Computed values

When Ga2CoHf6 in P-62m is calculated with DFT (PBEsol) (remark: doubtful: two programs disagree under PBEsol), the imaginary part of the refractive index at 589 nm is 2.928 and the imaginary part of the refractive index at 193 nm is 2.267.

When AgNb3Ta2 in Cmmm is calculated with MACE-MPA-0 (machine-learned potential), the G_VRH is 32.98 GPa, the Young's modulus E in the Hill approximation is 92.28 GPa, the polycrystalline Poisson's ratio ν (Hill average) is 0.399, the longitudinal sound speed in the polycrystalline material is 4.137 km s⁻¹, the shear sound speed (polycrystalline) is 1.696 km s⁻¹ and the θ_D from the mean sound velocity is 217.8 K.

When Fe2Te in C2/m is calculated with HSE06 hybrid DFT, the maximum local spin moment is 3.008 μ_B.

When CrRu2TaN4 in R3m is calculated with BEEF-vdW, the magnetic moment per atom is 0.4 μB/atom.

We ran DFT (PBEsol) on In4KRb3As4H4 in R3m and found that its atomic volume is 25 Å^3/atom.

We ran SevenNet-0+D3(BJ) (machine-learned potential) on cytosine monohydrate (C4H7N3O2) and found that its E_f is -0.3 eV per atom.

When ZnAu2Ba2 in C2/m ((001) biaxial strain, ε = -1.6%) is calculated with HSE06 hybrid DFT, the theoretical band gap E_g is 0.0 eV.

We ran DFT-LDA on ScSi2 in I41/amd (remark: doubtful: it includes the strain energy of another functional's geometry) and found that its E_f is -0.5 eV per atom.

In experiments on C22H24S4 (P-1), the volume is 10.50 Å³/atom (293 K, diffraction). When C22H24S4 in P-1 is calculated with r2SCAN+rVV10, the atomic volume is 10 Å^3/atom.

We ran rev-vdW-DF2 on NOClF4 in I4cm (at 1 GPa) and found that its atomic volume is 14 Å^3/atom.

We ran HSEsol on CoTaSc2 in Imm2 ((010) biaxial strain, ε = +2%) and found that its electronic density of states near the Fermi level (within about 0.2 eV) is 0.453 states/eV per atom, its avg. Fermi velocity v_F is 4.617 10⁵ m/s, its energy relative to the unstrained structure is 11.77 meV atom⁻¹ and its avg. in-plane stress (+ = tension) is 5.111 GPa.

We ran r2SCAN meta-GGA on CdPb3S3Se in Pmmm and found that its average electron effective mass is 0.31 m_e.

We ran DFT (PBEsol) on AuV in P4/mmm and found that its theoretical band gap E_g is 0.0 eV.

When SnSi3O8 in C2 is calculated with PBE0, the theoretical band gap E_g is 6.4 eV.

When infinite-layer NiLaO2 (under 10 GPa) is calculated with PBEsol+U, the atomic volume is 12 Å^3/atom.

We ran r2SCAN meta-GGA on Cu2NiIr in C2/m ((100) biaxial strain, ε = +1%) and found that its atomic volume is 12 Å^3/atom.

We ran r2SCAN meta-GGA on Zr2IrPd3Si4 in P-4m2 and found that its ρ is 8.424 g/cm³, its average distance from each atom to its closest neighbor is 2.489 Å, its length of lattice vector a is 3.857 Å, its lattice parameter c is 10.69 Å and its mean radius of the first coordination shell around the palladium site is 2.428 Å.

We ran SevenNet-l3i5 (machine-learned potential) on PdAg2F5 in C2/m and found that its bulk modulus K is 42 GPa.

We ran HSE06 hybrid DFT on Sn2Au4Ba2SeS5Te2 in P1 (lattice parameters set to Ba2Ag4Sn2SeS5Te2 values) and found that its theoretical minimum direct band gap is 0.913 eV.

When C4H6N4O3S2 in P-1 (under 2 GPa) is calculated with r2SCAN+D3(BJ)-ATM (remark: doubtful: the cell isn't fully relaxed), the orientationally averaged effective hole mass (harmonic average) is 4.989 m_e.

When CuNi5 in P-6m2 ((0001) biaxial strain, ε = -1.5%) is calculated with HSE06 hybrid DFT, the theoretical band gap E_g is 0.0 eV.

When MnAu4Te4 in I-42m is calculated with DFT-LDA, the magnetic moment per atom is 0.4 μB/atom.

We ran r2SCAN meta-GGA on In2Ni2Sr in C2/m and found that its electronic density of states near the Fermi level (within about 0.2 eV) is 0.634 states/eV per atom, its G_VRH is 27.87 GPa, its Young's modulus E in the Hill approximation is 72.51 GPa, its polycrystalline Poisson's ratio ν (Hill average) is 0.301, its longitudinal sound speed in the polycrystalline material is 3.805 km s⁻¹ and its shear sound speed (polycrystalline) is 2.031 km s⁻¹.

When FeIrCaP2 in I-4m2 is calculated with MACE-MPA-0 (machine-learned potential), the bulk modulus K is 86 GPa.